Relaxed structures from a DFT study of Li on Ge's site in GeSe2 (I-42d)

They can include metastable forms and reference structures, such as a clean host or a free molecule. Learned potentials proposed many of the starting structures, and made any amorphous part.

A periodic cell (Ge15LiSe32, charge -1), relaxed in r2SCAN+rVV10 with forces of up to 0.13 eV/Å left:
48
Lattice="-11.5864 0 0 0 -11.5864 0 -5.7932 -5.7932 9.6418" pbc="T T T"
Ge -11.557 -5.775 0.099
Ge -5.798 -5.805 0.05
Se -0.849 -0.741 1.004
Se -10.62 -10.78 1.126
Se -4.4 -10.112 1.222
Se -1.39 -7.328 1.216
Se -7.262 -7.247 1.244
Se -10.118 -4.273 1.232
Se -7.247 -1.453 1.192
Se -4.363 -4.354 1.258
Ge -11.466 -2.582 2.299
Ge -11.648 -8.954 2.378
Ge -5.779 -2.84 2.43
Ge -5.856 -8.736 2.46
Se -10.101 -7.49 3.427
Se -13.007 -4.037 3.356
Se -4.335 -12.917 3.562
Se -13.194 -10.227 3.624
Se -7.283 -10.219 3.647
Se -9.948 -12.972 3.678
Se -4.414 -7.278 3.652
Se -7.141 -4.296 3.698
Ge -14.43 -14.332 4.742
Ge -14.484 -8.671 4.845
Ge -8.691 -8.754 4.858
Ge -8.689 -2.946 4.888
Se -12.855 -7.217 5.744
Se -10.209 -4.503 5.768
Se -4.109 -4.42 5.836
Se -12.987 -12.988 6.047
Se -7.281 -13.069 6.128
Se -10.148 -10.156 6.109
Se -4.322 -10.129 6.097
Se -7.301 -7.265 6.063
Ge -14.261 -5.897 7.109
Ge -8.766 -5.742 7.232
Ge -14.453 -11.567 7.263
Ge -8.694 -11.587 7.323
Li -5.324 -16.439 8.196
Se -15.807 -7.111 8.209
Se -12.97 -15.928 8.379
Se -10.183 -7.242 8.429
Se -7.639 -15.833 8.526
Se -15.904 -12.997 8.494
Se -13.016 -10.138 8.483
Se -7.211 -10.146 8.513
Se -10.099 -13.043 8.55
Ge -11.595 -5.788 9.634

A periodic cell (Ge15LiSe32, charge -1), relaxed in r2SCAN+rVV10:
48
Lattice="-11.5864 0 0 0 -11.5864 0 -5.7932 -5.7932 9.6418" pbc="T T T"
Se -4.358 -10.165 1.111
Se -7.232 -7.257 1.085
Se -1.463 -7.219 1.147
Se -4.34 -4.345 1.072
Se -7.236 -1.462 1.085
Se -10.009 -9.725 1.197
Se -10.139 -4.451 1.163
Se -1.494 -1.785 1.272
Li -11.233 -11.779 1.418
Ge -5.783 -8.672 2.308
Ge -5.802 -2.937 2.288
Ge -11.504 -8.531 2.408
Ge -11.704 -3.156 2.42
Se -4.357 -13.108 3.51
Se -7.223 -10.081 3.538
Se -4.327 -7.228 3.507
Se -7.25 -4.391 3.48
Se -10.24 -13.259 3.649
Se -12.996 -10.02 3.577
Se -10.284 -7.1 3.882
Se -12.971 -4.571 3.857
Ge -8.734 -8.661 4.734
Ge -2.879 -2.958 4.713
Ge -2.96 -8.694 4.777
Ge -8.586 -2.934 4.787
Se -13.086 -13.015 5.903
Se -7.15 -13.044 5.946
Se -10.101 -10.218 5.901
Se -4.411 -10.16 5.935
Se -4.436 -4.238 5.928
Se -7.172 -7.401 5.956
Se -13.29 -7.296 6.231
Se -9.849 -4.346 6.224
Ge -14.529 -11.594 7.131
Ge -8.646 -11.627 7.128
Ge -8.385 -5.878 7.293
Ge -14.753 -5.723 7.25
Se -15.927 -13.054 8.349
Se -10.137 -13.052 8.32
Se -13.038 -10.174 8.331
Se -13.103 -15.966 8.354
Se -7.242 -10.179 8.351
Se -10.041 -7.22 8.396
Se -16.574 -6.727 8.525
Se -6.545 -16.496 8.585
Ge -11.575 -11.605 9.533
Ge -11.588 -5.801 9.518
Ge -5.798 -11.625 9.568

A periodic cell (Ge15LiSe32, charge -2, net moment 1 μB), relaxed in r2SCAN+rVV10:
48
Lattice="-11.5864 0 0 0 -11.5864 0 -5.7932 -5.7932 9.6418" pbc="T T T"
Ge -5.784 -11.578 0.02
Ge -5.815 -5.812 0.027
Se -1.516 -1.337 1.073
Se -10.162 -10.273 1.199
Se -7.241 -7.28 1.23
Se -1.402 -7.282 1.221
Se -4.367 -4.367 1.232
Se -10.244 -4.307 1.192
Se -7.233 -1.463 1.202
Se -4.346 -10.164 1.281
Ge -11.463 -8.782 2.324
Ge -11.776 -2.781 2.257
Ge -5.801 -2.887 2.43
Ge -5.795 -8.715 2.464
Se -10.187 -13.022 3.462
Se -13.012 -10.131 3.558
Se -10.122 -7.267 3.596
Se -4.334 -7.272 3.644
Se -13.077 -4.297 3.57
Se -7.277 -4.314 3.606
Se -4.394 -13.059 3.696
Se -7.224 -10.136 3.707
Ge -8.842 -2.905 4.73
Ge -14.388 -8.686 4.812
Ge -8.696 -8.665 4.847
Ge -2.922 -2.929 4.856
Se -12.918 -7.16 5.84
Se -10.274 -4.425 5.814
Se -13.033 -13.056 6.035
Se -7.378 -13.061 5.952
Se -4.276 -10.162 5.977
Se -10.175 -10.124 6.032
Se -7.308 -7.212 6.082
Se -4.28 -4.394 6.106
Ge -14.479 -11.608 7.23
Ge -8.752 -11.602 7.214
Ge -8.747 -5.636 7.197
Ge -14.415 -5.931 7.252
Se -12.98 -15.963 8.407
Se -7.482 -15.791 8.401
Se -15.956 -13.041 8.417
Se -7.256 -10.182 8.386
Se -15.691 -7.351 8.428
Se -10.122 -7.181 8.431
Se -10.139 -13.045 8.487
Se -13.07 -10.167 8.485
Li -5.78 -5.758 9.244
Ge -5.821 -11.602 9.637

A periodic cell (Ge15LiSe32, charge -2, net moment 1 μB), relaxed in r2SCAN+rVV10:
48
Lattice="-11.5864 0 0 0 -11.5864 0 -5.7932 -5.7932 9.6418" pbc="T T T"
Ge -5.84 -11.576 0.005
Ge -11.578 -5.842 0.015
Li -11.598 -11.423 0.191
Se -1.478 -1.644 1.055
Se -9.98 -9.886 1.216
Se -7.255 -7.282 1.174
Se -10.181 -4.385 1.237
Se -4.376 -4.345 1.159
Se -7.257 -1.461 1.217
Se -4.408 -10.182 1.29
Se -1.397 -7.218 1.303
Ge -11.443 -8.683 2.429
Ge -11.706 -2.924 2.369
Ge -5.809 -2.912 2.4
Ge -5.819 -8.67 2.458
Se -10.19 -13.051 3.507
Se -4.288 -13.109 3.587
Se -13.011 -10.125 3.559
Se -4.323 -7.24 3.606
Se -7.253 -4.341 3.615
Se -13.019 -4.417 3.702
Se -7.234 -10.047 3.758
Se -10.254 -7.177 3.864
Ge -14.444 -8.707 4.789
Ge -8.763 -2.878 4.761
Ge -8.703 -8.588 4.942
Ge -14.498 -2.997 4.867
Se -7.286 -13.005 5.911
Se -10.166 -4.354 5.944
Se -13.068 -13.055 6.011
Se -4.334 -10.144 5.976
Se -13.081 -7.228 6.029
Se -10.126 -10.139 6.078
Se -4.387 -4.356 6.117
Se -7.271 -7.209 6.208
Ge -14.514 -11.605 7.204
Ge -8.685 -11.621 7.227
Ge -14.614 -5.92 7.338
Ge -8.658 -5.594 7.331
Se -13.087 -15.99 8.408
Se -15.92 -13.065 8.427
Se -13.05 -10.182 8.423
Se -7.208 -10.197 8.407
Se -10.147 -7.14 8.421
Se -7.296 -15.793 8.484
Se -10.096 -13.072 8.477
Se -15.961 -7.301 8.561
Ge -11.596 -11.624 9.624

A periodic cell (Ge15LiSe32, charge -1), relaxed in r2SCAN+rVV10 with forces of up to 0.10 eV/Å left:
48
Lattice="-11.5864 0 0 0 -11.5864 0 -5.7932 -5.7932 9.6418" pbc="T T T"
Ge -5.776 -11.595 0.044
Ge -11.622 -5.787 0.096
Ge -5.817 -5.82 0.079
Se -0.941 -0.74 1.002
Se -10.705 -10.798 1.104
Se -1.452 -7.329 1.244
Se -10.206 -4.235 1.214
Se -7.235 -1.466 1.231
Se -4.359 -10.141 1.28
Se -7.253 -7.281 1.278
Se -4.369 -4.381 1.286
Ge -11.551 -2.564 2.309
Ge -11.699 -8.96 2.378
Ge -5.835 -8.761 2.494
Ge -5.795 -2.878 2.459
Se -10.113 -7.506 3.389
Se -13.057 -4.056 3.393
Se -9.997 -12.945 3.64
Se -4.395 -12.971 3.654
Se -13.182 -10.222 3.705
Se -7.271 -10.233 3.686
Se -4.423 -7.302 3.71
Se -7.21 -4.324 3.685
Ge -2.911 -14.402 4.818
Ge -8.716 -8.764 4.845
Ge -8.769 -2.955 4.847
Ge -14.482 -8.672 4.918
Se -12.849 -7.17 5.738
Se -10.311 -4.481 5.758
Se -7.381 -7.19 6.008
Se -4.165 -4.472 5.96
Se -13.038 -13.079 6.136
Se -7.348 -13.083 6.075
Se -4.325 -10.181 6.104
Se -10.191 -10.133 6.113
Ge -14.244 -5.908 7.183
Ge -8.857 -5.7 7.216
Ge -14.49 -11.62 7.322
Ge -8.746 -11.601 7.291
Li -5.637 -5.506 8.166
Se -15.598 -7.304 8.33
Se -12.949 -15.939 8.443
Se -7.657 -15.829 8.471
Se -10.143 -13.05 8.534
Se -15.97 -13.033 8.533
Se -13.066 -10.168 8.534
Se -7.259 -10.169 8.478
Se -10.176 -7.252 8.465

A periodic cell (Ge15LiSe32, charge -2, net moment 1 μB), relaxed in r2SCAN+rVV10 with forces of up to 0.13 eV/Å left:
48
Lattice="-11.5864 0 0 0 -11.5864 0 -5.7932 -5.7932 9.6418" pbc="T T T"
Ge -5.793 -5.822 0.029
Ge -5.75 -11.522 0.108
Ge -11.594 -5.814 0.109
Se -0.866 -0.77 0.933
Se -10.681 -10.758 1.023
Se -4.359 -4.357 1.215
Se -10.151 -4.238 1.176
Se -7.219 -1.438 1.234
Se -4.293 -10.116 1.344
Se -7.176 -7.267 1.292
Se -1.444 -7.28 1.293
Ge -11.487 -2.562 2.257
Ge -11.74 -8.985 2.401
Ge -5.783 -2.885 2.431
Ge -5.715 -8.673 2.57
Se -10.042 -7.555 3.27
Se -13.068 -3.998 3.279
Se -10.02 -12.918 3.65
Se -4.371 -12.942 3.563
Se -7.195 -10.197 3.658
Se -7.209 -4.283 3.691
Se -13.163 -10.096 3.824
Se -4.348 -7.243 3.803
Ge -14.43 -14.304 4.75
Ge -8.713 -8.787 4.796
Ge -8.753 -14.485 4.886
Ge -14.485 -8.516 5.361
Se -12.601 -6.804 5.543
Se -10.347 -4.493 5.659
Se -7.274 -12.967 6.017
Se -4.455 -10.46 6.036
Se -7.418 -7.225 6.009
Se -4.074 -4.326 5.961
Se -12.981 -13.019 6.095
Se -10.181 -10.155 6.069
Ge -14.027 -5.745 7.05
Ge -8.889 -5.684 7.147
Ge -14.541 -11.674 7.311
Ge -8.7 -11.569 7.282
Se -15.447 -7.352 7.879
Li -5.534 -5.487 8.106
Se -7.607 -15.796 8.281
Se -10.102 -13.048 8.49
Se -13.075 -10.198 8.485
Se -7.247 -10.159 8.535
Se -10.157 -7.177 8.52
Se -12.997 -15.852 8.601
Se -15.91 -13.109 8.65

A periodic cell (Ge15LiSe32, net moment 1 μB), relaxed in r2SCAN+rVV10 with forces of up to 0.17 eV/Å left:
48
Lattice="-11.5864 0 0 0 -11.5864 0 -5.7932 -5.7932 9.6418" pbc="T T T"
Se -4.286 -10.149 0.984
Se -7.167 -7.288 1.03
Se -4.285 -4.439 1.034
Se -10.189 -4.29 1.139
Se -7.138 -1.467 1.099
Se -1.443 -7.197 1.241
Se -10.421 -10.228 1.395
Se -1.739 -1.953 1.383
Li -1.265 -11.088 1.531
Ge -5.724 -8.705 2.247
Ge -5.713 -2.986 2.224
Ge -11.457 -8.526 2.462
Ge -11.653 -3.086 2.566
Se -4.057 -13.218 3.37
Se -7.214 -10.147 3.37
Se -4.334 -7.258 3.504
Se -7.158 -4.354 3.494
Se -10.135 -13.143 3.599
Se -10.058 -7.071 3.688
Se -12.91 -9.899 3.849
Se -12.834 -4.597 3.985
Ge -8.613 -8.682 4.632
Ge -8.568 -2.905 4.768
Ge -3.08 -8.706 4.883
Ge -14.374 -3.056 4.865
Se -7.088 -13.036 5.904
Se -10.011 -10.167 5.852
Se -7.09 -7.401 5.876
Se -13.052 -13.048 6.005
Se -4.493 -10.273 5.953
Se -4.471 -4.245 5.98
Se -9.836 -4.354 6.148
Se -13.414 -7.301 6.323
Ge -8.578 -11.589 7.078
Ge -14.546 -11.623 7.175
Ge -8.409 -5.938 7.18
Ge -14.816 -5.715 7.363
Se -10.069 -13.029 8.241
Se -13.044 -10.181 8.324
Se -10.093 -7.285 8.257
Se -7.194 -10.17 8.357
Se -13.151 -15.968 8.451
Se -15.918 -13.057 8.47
Se -6.653 -16.551 8.582
Se -16.627 -6.745 8.576
Ge -11.542 -5.833 9.448
Ge -11.548 -11.631 9.461
Ge -5.804 -11.606 9.628

A periodic cell (Ge15LiSe32, net moment 1 μB), relaxed in r2SCAN+rVV10:
48
Lattice="-11.5864 0 0 0 -11.5864 0 -5.7932 -5.7932 9.6418" pbc="T T T"
Ge -5.8 -11.608 0.044
Ge -11.628 -5.771 0.104
Ge -5.795 -5.816 0.137
Se -0.917 -0.788 0.954
Se -10.684 -10.849 1.05
Se -4.379 -10.133 1.232
Se -1.454 -7.357 1.197
Se -7.254 -7.288 1.298
Se -10.196 -4.276 1.271
Se -7.247 -1.43 1.29
Se -4.379 -4.352 1.354
Ge -11.686 -8.993 2.297
Ge -11.536 -2.578 2.334
Ge -5.833 -8.772 2.495
Ge -5.83 -2.862 2.519
Se -10.117 -7.572 3.359
Se -13.063 -4.037 3.427
Se -13.19 -10.269 3.618
Se -4.39 -7.273 3.646
Se -10.013 -12.926 3.661
Se -4.414 -12.943 3.708
Se -7.211 -10.262 3.73
Se -7.239 -4.314 3.735
Ge -2.921 -14.38 4.838
Ge -8.71 -8.811 4.835
Ge -14.376 -8.608 4.779
Ge -8.8 -14.521 4.888
Se -12.764 -7.119 5.646
Se -10.365 -4.437 5.799
Se -7.442 -7.148 5.951
Se -4.183 -4.475 5.971
Se -7.368 -13.079 6.117
Se -13.075 -13.006 6.144
Se -10.195 -10.125 6.132
Se -4.231 -9.869 6.266
Ge -14.22 -5.933 7.075
Ge -8.899 -5.684 7.211
Ge -8.752 -11.584 7.322
Ge -14.469 -11.544 7.39
Li -5.753 -5.813 8.073
Se -15.505 -7.511 8.218
Se -7.594 -15.881 8.431
Se -10.222 -7.254 8.44
Se -13.096 -15.996 8.496
Se -15.973 -12.985 8.506
Se -7.253 -10.137 8.492
Se -10.124 -13.035 8.584
Se -12.996 -10.135 8.582

A periodic cell (Ge15LiSe32, charge -1), relaxed in r2SCAN+rVV10:
48
Lattice="-11.5864 0 0 0 -11.5864 0 -5.7932 -5.7932 9.6418" pbc="T T T"
Se -4.316 -10.171 1.055
Se -7.193 -7.289 1.09
Se -4.304 -4.366 1.062
Se -1.523 -1.926 1.086
Se -7.196 -1.471 1.068
Se -1.436 -7.243 1.225
Se -10.112 -4.452 1.184
Se -10.354 -10.188 1.395
Li -1.19 -11.132 1.491
Ge -5.744 -8.71 2.3
Ge -5.758 -2.936 2.273
Ge -11.625 -3.039 2.385
Ge -11.46 -8.547 2.48
Se -7.221 -4.391 3.447
Se -10.111 -13.146 3.539
Se -4.31 -13.1 3.492
Se -7.214 -10.145 3.462
Se -4.332 -7.258 3.533
Se -12.921 -9.959 3.814
Se -10.125 -7.114 3.812
Se -12.857 -4.476 3.857
Ge -8.655 -8.719 4.726
Ge -8.603 -2.938 4.73
Ge -2.851 -2.95 4.714
Ge -3.026 -8.696 4.888
Se -7.141 -13.106 5.941
Se -13.078 -13.012 5.929
Se -10.053 -10.226 5.92
Se -4.419 -4.235 5.902
Se -7.113 -7.433 5.954
Se -4.453 -10.183 6.056
Se -9.859 -4.365 6.159
Se -13.33 -7.275 6.278
Ge -8.604 -11.671 7.118
Ge -14.534 -11.636 7.189
Ge -8.382 -5.894 7.219
Ge -14.79 -5.701 7.297
Se -10.121 -13.073 8.298
Se -13.02 -10.204 8.345
Se -10.036 -7.233 8.332
Se -13.104 -15.955 8.378
Se -15.917 -13.105 8.431
Se -7.227 -10.231 8.371
Se -6.575 -16.496 8.533
Se -16.589 -6.698 8.58
Ge -11.544 -11.629 9.533
Ge -11.568 -5.817 9.477
Ge -5.783 -11.644 9.625

A periodic cell (Ge15LiSe32, charge -1), relaxed in r2SCAN+rVV10 with forces of up to 0.16 eV/Å left:
48
Lattice="-11.5864 0 0 0 -11.5864 0 -5.7932 -5.7932 9.6418" pbc="T T T"
Se -4.364 -10.142 1.133
Se -7.237 -7.24 1.067
Se -4.345 -4.337 1.052
Se -7.233 -1.441 1.098
Se -1.456 -7.182 1.16
Se -10.133 -4.434 1.153
Se -1.541 -1.856 1.221
Se -10.04 -9.723 1.251
Li -11.609 -11.563 1.438
Ge -5.793 -8.639 2.31
Ge -5.799 -2.932 2.284
Ge -11.487 -8.458 2.445
Ge -11.691 -3.13 2.41
Se -4.345 -13.109 3.502
Se -7.228 -10.041 3.547
Se -4.343 -7.195 3.517
Se -7.239 -4.386 3.49
Se -10.197 -13.234 3.589
Se -12.975 -9.949 3.617
Se -10.257 -7.029 3.91
Se -12.932 -4.552 3.876
Ge -2.878 -2.966 4.712
Ge -2.991 -8.661 4.799
Ge -8.72 -8.61 4.752
Ge -8.588 -2.921 4.775
Se -13.101 -13.001 5.891
Se -7.147 -13.027 5.924
Se -10.087 -10.179 5.903
Se -4.438 -10.145 5.933
Se -4.435 -4.238 5.937
Se -7.157 -7.365 5.992
Se -13.307 -7.274 6.247
Se -9.842 -4.317 6.231
Ge -14.541 -11.578 7.117
Ge -8.649 -11.623 7.109
Ge -8.393 -5.847 7.326
Ge -14.759 -5.706 7.297
Se -15.93 -13.044 8.34
Se -10.145 -13.043 8.303
Se -13.043 -10.162 8.309
Se -7.242 -10.179 8.328
Se -13.094 -15.93 8.368
Se -10.052 -7.203 8.409
Se -6.553 -16.445 8.632
Se -16.576 -6.687 8.615
Ge -11.582 -11.591 9.512
Ge -11.591 -5.776 9.531
Ge -5.793 -11.605 9.558

A periodic cell (Ge15LiSe32, charge +1), relaxed in r2SCAN+rVV10 with forces of up to 0.27 eV/Å left:
48
Lattice="-11.5864 0 0 0 -11.5864 0 -5.7932 -5.7932 9.6418" pbc="T T T"
Se -4.319 -10.123 1.031
Se -7.261 -7.245 0.999
Se -4.327 -4.437 0.965
Se -10.247 -9.714 1.068
Se -7.105 -1.454 1.064
Se -1.544 -7.122 1.216
Se -10.405 -4.143 1.187
Li -9.571 -12.049 1.559
Se -2.042 -1.754 1.664
Ge -5.808 -8.661 2.212
Ge -5.729 -3.017 2.174
Ge -11.599 -8.499 2.442
Ge -11.876 -3.115 2.709
Se -3.805 -13.27 3.249
Se -7.311 -10.057 3.397
Se -4.402 -7.226 3.469
Se -7.175 -4.318 3.491
Se -13.057 -9.994 3.607
Se -10.346 -13.159 3.76
Se -10.256 -7.049 3.768
Se -12.934 -4.676 4.114
Ge -8.7 -8.578 4.68
Ge -3.078 -8.703 4.757
Ge -8.587 -2.892 4.805
Ge -14.372 -3.109 5.08
Se -4.519 -10.232 5.84
Se -10.094 -10.118 5.845
Se -7.144 -12.947 5.865
Se -7.135 -7.33 5.902
Se -13.103 -13.005 6.091
Se -4.565 -4.224 6.104
Se -13.422 -7.315 6.248
Se -9.812 -4.354 6.178
Ge -8.649 -11.514 7.075
Ge -14.625 -11.512 7.17
Ge -8.334 -5.861 7.347
Ge -14.833 -5.779 7.363
Se -10.106 -13.001 8.22
Se -10.15 -7.225 8.225
Se -13.08 -10.104 8.296
Se -7.249 -10.07 8.323
Se -13.216 -15.974 8.446
Se -15.962 -12.948 8.476
Se -16.591 -6.794 8.712
Se -6.55 -16.568 8.938
Ge -11.632 -11.618 9.415
Ge -11.529 -5.754 9.424
Ge -5.909 -11.539 9.601

A periodic cell (Ge15LiSe32, charge -2, net moment 1 μB), relaxed in r2SCAN+rVV10 with forces of up to 0.16 eV/Å left:
48
Lattice="-11.5864 0 0 0 -11.5864 0 -5.7932 -5.7932 9.6418" pbc="T T T"
Ge -11.586 -5.869 0.013
Se -1.53 -1.909 1.013
Se -4.302 -10.173 1.107
Se -7.179 -7.306 1.11
Se -4.292 -4.365 1.076
Se -7.192 -1.463 1.092
Se -10.136 -4.458 1.208
Li -1.296 -11.072 1.31
Se -10.4 -10.221 1.284
Se -1.429 -7.23 1.298
Ge -5.739 -8.724 2.341
Ge -11.665 -2.997 2.348
Ge -5.742 -2.918 2.288
Ge -11.431 -8.609 2.465
Se -10.116 -13.12 3.483
Se -4.296 -13.112 3.538
Se -7.234 -10.138 3.496
Se -7.187 -4.367 3.482
Se -4.346 -7.269 3.581
Se -12.948 -10.014 3.752
Se -10.107 -7.148 3.788
Se -12.892 -4.444 3.82
Ge -8.656 -2.936 4.705
Ge -8.623 -8.684 4.784
Ge -2.874 -2.982 4.779
Ge -2.972 -8.703 4.887
Se -7.179 -13.118 5.919
Se -10.036 -10.219 5.939
Se -13.087 -13.024 5.965
Se -7.145 -7.358 6.04
Se -9.978 -4.384 6.009
Se -4.376 -4.313 5.993
Se -4.419 -10.169 6.07
Se -13.172 -7.268 6.128
Ge -8.612 -11.689 7.135
Ge -14.536 -11.639 7.22
Ge -8.476 -5.774 7.243
Ge -14.661 -5.815 7.321
Se -13.016 -15.954 8.341
Se -10.123 -13.087 8.332
Se -10.091 -7.216 8.305
Se -15.924 -13.117 8.449
Se -7.227 -10.252 8.382
Se -13.028 -10.201 8.379
Se -6.865 -16.258 8.471
Se -16.254 -6.868 8.581
Ge -11.555 -5.807 9.505
Ge -11.542 -11.628 9.558

A periodic cell (Ge15LiSe32, net moment 1 μB), relaxed in r2SCAN+rVV10 with forces of up to 0.24 eV/Å left:
48
Lattice="-11.5864 0 0 0 -11.5864 0 -5.7932 -5.7932 9.6418" pbc="T T T"
Se -7.261 -7.234 1.035
Se -4.343 -4.38 1.025
Se -7.17 -1.509 1.01
Se -4.364 -10.146 1.063
Se -10.211 -9.692 1.074
Se -1.518 -7.159 1.196
Se -10.279 -4.28 1.199
Se -1.707 -1.628 1.534
Li -9.554 -12.016 1.599
Ge -5.826 -8.668 2.248
Ge -5.782 -2.99 2.261
Ge -11.597 -8.523 2.45
Ge -11.804 -3.073 2.562
Se -4.192 -13.176 3.4
Se -7.3 -10.076 3.451
Se -4.407 -7.227 3.483
Se -7.247 -4.366 3.496
Se -13.075 -10.007 3.608
Se -10.281 -13.195 3.759
Se -10.288 -7.075 3.822
Se -12.982 -4.581 3.955
Ge -8.723 -8.609 4.712
Ge -3.051 -8.679 4.774
Ge -8.578 -2.909 4.834
Ge -14.502 -3.026 4.862
Se -7.118 -12.997 5.932
Se -10.087 -10.165 5.886
Se -4.5 -10.148 5.925
Se -7.169 -7.349 5.94
Se -13.161 -13.029 5.993
Se -4.547 -4.267 6.013
Se -13.379 -7.273 6.221
Se -9.834 -4.352 6.207
Ge -8.639 -11.575 7.108
Ge -14.6 -11.532 7.144
Ge -14.81 -5.745 7.318
Ge -8.351 -5.845 7.37
Se -10.134 -13.025 8.26
Se -13.056 -10.134 8.293
Se -10.118 -7.228 8.294
Se -13.181 -15.952 8.404
Se -15.956 -12.973 8.423
Se -7.266 -10.116 8.359
Se -16.562 -6.762 8.682
Se -6.512 -16.522 8.866
Ge -11.569 -5.776 9.447
Ge -11.605 -11.602 9.466
Ge -5.863 -11.564 9.606

A periodic cell (Ge31LiSe64, charge -3), relaxed in r2SCAN+rVV10:
96
Lattice="0 -11.5864 -9.6418 -11.5864 0 -9.6418 11.5864 0 -9.6418" pbc="T T T"
Se -1.414 -10.103 -25.401
Ge -2.84 -8.716 -24.156
Se -4.316 -10.104 -22.903
Se 1.473 -10.116 -22.905
Se -1.456 -7.237 -22.911
Ge -2.912 -11.585 -21.699
Ge 2.896 -11.569 -21.703
Ge -2.893 -5.798 -21.698
Se -7.185 -10.184 -20.59
Se -1.457 -10.145 -20.492
Se 4.307 -10.136 -20.455
Se -4.372 -7.222 -20.505
Se 1.426 -7.192 -20.514
Se -1.484 -4.339 -20.476
Li -11.578 -11.574 -19.266
Ge -5.814 -11.566 -19.289
Ge -0.007 -11.577 -19.284
Ge 5.809 -11.576 -19.301
Ge -0.007 -5.762 -19.273
Se -4.377 -10.136 -18.052
Se 1.428 -10.126 -18.082
Se 7.238 -10.106 -18.1
Se -10.04 -9.981 -18.131
Se -7.261 -7.262 -18.13
Se -1.448 -7.26 -18.115
Se 4.358 -7.211 -18.068
Se -4.342 -4.297 -18.142
Se -1.541 -1.571 -18.136
Se 1.379 -4.389 -17.981
Ge -11.421 -8.695 -16.928
Ge -5.813 -8.661 -16.877
Ge -0.012 -8.673 -16.872
Ge 5.784 -8.691 -16.875
Ge -0.171 -2.865 -16.93
Se -1.458 -10.096 -15.663
Se 4.34 -10.123 -15.661
Se 1.468 -7.268 -15.673
Se -4.333 -7.207 -15.733
Se -7.268 -4.347 -15.736
Se 4.348 -4.295 -15.651
Se 1.401 -1.458 -15.749
Se -7.235 -10.064 -15.617
Se 7.229 -7.268 -15.647
Se -4.36 -1.49 -15.63
Se -10.219 -7.176 -15.503
Se -1.377 -4.385 -15.509
Ge -2.955 -8.678 -14.472
Ge -8.637 -2.873 -14.469
Ge -2.9 -2.944 -14.456
Ge 2.83 -2.851 -14.515
Ge 2.861 -8.738 -14.417
Ge -8.696 -8.611 -14.445
Se -4.389 -10.201 -13.413
Se -7.195 -1.353 -13.417
Se -1.503 -7.217 -13.3
Se 4.305 -7.212 -13.292
Se -10.091 -4.33 -13.294
Se 1.441 -4.326 -13.273
Se 7.273 -4.348 -13.282
Se 4.303 -1.46 -13.263
Se -1.487 -1.442 -13.267
Se 1.468 -10.155 -13.169
Se -7.228 -7.235 -13.181
Se -4.37 -4.311 -13.183
Ge 2.874 -5.772 -12.065
Ge -2.87 -11.409 -11.992
Ge -8.684 -5.754 -12.041
Ge -2.913 -5.795 -12.046
Ge -8.713 -0.148 -11.995
Se 7.184 -1.372 -10.953
Se -1.438 -4.363 -10.869
Se 4.35 -4.349 -10.865
Se 1.439 -1.422 -10.857
Se -1.564 -10.039 -10.8
Se -4.31 -7.24 -10.789
Se 1.461 -7.223 -10.84
Se -7.29 -4.311 -10.778
Se -10.006 -1.524 -10.796
Se -4.325 -1.428 -10.807
Ge -5.795 -5.775 -9.655
Ge -0.005 -5.796 -9.628
Ge 5.784 -5.783 -9.634
Se 1.439 -4.298 -8.475
Se -4.361 -4.343 -8.421
Se -7.244 -1.443 -8.436
Se -1.439 -1.435 -8.428
Se 4.374 -1.421 -8.421
Se -1.389 -7.166 -8.33
Ge -5.788 -2.867 -7.224
Ge 0.003 -2.892 -7.223
Ge 5.802 -2.898 -7.239
Se -1.481 -4.295 -6.025
Se 1.447 -1.462 -6.02
Se -4.35 -1.436 -6.002
Ge -2.867 -2.824 -4.766
Se -1.47 -1.403 -3.527
